First-principles data

MACE-MPA-0 (machine-learned potential) gives tetragonal Ir₂PtNi (P4/mmm) an E_form of 0.09 eV atom⁻¹.
DFT (r2SCAN) predicts that orthorhombic Na₂AgAuTe₂ (Pmmn) has an energy per atom referenced to the P6̄m2 atomic arrangement of 3.156 meV/atom.
AM05 gives monoclinic WTa₂Al₈ (C2/m) (uniaxially strained by -2% along [001]) a density of electronic states g(E) within roughly 0.4 eV on either side of the Fermi level of 0.393 states/eV per atom.
rev-vdW-DF2 predicts that trigonal ordered Ta₀.₂₅Nb₁.₇₅N (P3m1) (remark: doubtful: it includes the strain energy of another functional's geometry) has an E_form of -0.98 eV atom⁻¹.
v2-sregTM predicts that orthorhombic ordered MnAl₁.₅Ga₁.₅ (C222) has a total magnetic moment per atom of 0.46 μB per atom.
DFT-PBEsol gives monoclinic Pt₄RhCu₅ (C2/m) a density of electronic states g(E) within roughly 0.2 eV on either side of the Fermi level of 0.861 states/eV per atom.
rev-vdW-DF2 gives BaSrHfS4 (Cmmm) an energy per atom referenced to the I4mm atomic arrangement of 0.197 meV/atom.
DFT (r2SCAN) gives zincblende BP (F4̄3m) a volume per atom of 11.6 Å3/atom. In the lab, it shows a volume of 11.68 Å³/atom (diffraction).
PET-OMat-S (machine-learned potential) predicts that rhombohedral Zn₂RhAl₃ (R3̄m) (external pressure of 10 GPa) has a c44 of 56.90 GPa, a VRH Poisson's ratio of 0.349, an aggregate compressional wave velocity VP of 5.861 km s⁻¹, a transverse acoustic velocity vT in polycrystalline form of 2.819 km s⁻¹ and an elastic Debye temperature θD of 386.2 K.
hybrid DFT (HSE06) predicts that tetragonal SrAu₃Pb (P4/nmm) (cell parameters taken from SrAu₃Ge) has a computed band gap of 0.00 eV.
DFT (r2SCAN) gives Ge3Si2C (P3m1) (+1.5% shear strain between [11-20] and [0001]) an average nearest-neighbor distance of 2.192 Å, a distance from carbon to the closest atom in its first coordination shell of 2.004 Å and a longest center-to-vertex distance in the C coordination polyhedron of 2.207 Å.
SCAN+rVV10 gives beta-PbO2 (P42/mnm) (+1% biaxial strain in the (001) plane) a volume per atom of 14.2 Å3/atom. In experiments on unstrained PbO2 (P42/mnm), the volume is 13.88 Å³/atom (diffraction).
DFT (r2SCAN) gives orthorhombic ordered Cd₀.₆Hg₀.₄S₀.₈Se₀.₂ (Imm2) a density of electronic states g(E) within roughly 0.2 eV on either side of the Fermi level of 0.284 states/eV per atom.
DFT (r2SCAN) predicts that orthorhombic Ag₂SnBiTe₄ (Imma) (ordering with Imma symmetry, 46% of pairs unlike) has an E_form of -0.18 eV atom⁻¹.
MACE-MPA-0 (machine-learned potential) gives LuPtSi (I41md) a volume per atom of 19.4 Å3/atom.
hybrid DFT (HSE06) predicts that monoclinic Cr₂HfTaC₂N₂ (C2/m) has a density of electronic states g(E) within roughly 0.4 eV on either side of the Fermi level of 0.106 states/eV per atom, a spin polarisation in the vicinity of the Fermi level of -88.45 % and a largest local magnetic moment (spin contribution) of 2.566 μB.
HSE06+BSE predicts that akimotoite (MgSiO3) (R-3) (-4.5% uniaxial strain along [1-100], other dimensions held) has a BSE refractive index at 589 nm of 1.776. In the lab, unstrained MgSiO3 (clinoenstatite) shows a refractive index of 1.654 (at 589 nm, single value for biaxial crystal).
MACE-MPA-0 (machine-learned potential) gives tetragonal LiRuPb₂O₆ (I4/m) (remark: doubtful: it relaxed to a cell whose proportions differ from the given one's by over 8%; without LO-TO splitting) a highest phonon wavenumber at q = 0 (without LO–TO splitting) of 610 cm^-1.
hybrid DFT (HSE06) predicts that tetragonal MgAg₂SnSe₄ (I4̄2m) (biaxially strained by +0.75% in the (110) plane) has a volume per atom of 27.8 Å3/atom.
DFT-PBEsol predicts that tetragonal Cs₂Lu₂Bi₂S (I4/mmm) has a volume per atom of 36.4 Å3/atom.
hybrid DFT (HSE06) predicts that orthorhombic NaGaTe₂ (Cccm) has a crystallographic density Dx of 4.488 g/cm^3, an average nearest-neighbor distance of 2.784 Å, a lattice constant a of 5.075 Å, a b of 14.56 Å, a lattice constant c of 6.968 Å and a ⟨d⟩ from the Na site to its 12 NNs of 3.854 Å.
PET-OMAD-S (machine-learned potential) gives trigonal ordered Na₀.₅Li₀.₅VS₂ (P3̄m1) a c44 of 46.70 GPa, a VRH Poisson's ratio of 0.234, an aggregate compressional wave velocity VP of 6.543 km s⁻¹, a transverse acoustic velocity vT in polycrystalline form of 3.855 km s⁻¹ and an elastic Debye temperature θD of 516.3 K.
SevenNet-0 (machine-learned potential) predicts that orthorhombic Y₄IrO₃ (Cmmm) has a Hill shear modulus of 25.63 GPa, a VRH-averaged elastic modulus E of 72.26 GPa, a VRH Poisson's ratio of 0.409, an aggregate compressional wave velocity VP of 4.727 km s⁻¹, a transverse acoustic velocity vT in polycrystalline form of 1.851 km s⁻¹ and an elastic Debye temperature θD of 245.2 K.
DFT-PBEsol predicts that orthorhombic Co₅GaC₂ (Immm) (+1% biaxial strain in (001), no Poisson relaxation) has a density of electronic states g(E) within roughly 0.4 eV on either side of the Fermi level of 0.878 states/eV per atom, a largest local magnetic moment (spin contribution) of 0.930 μB, a strain energy per atom of 3.434 meV/atom and a mean in-plane normal stress in the tension-positive convention of 5.598 GPa.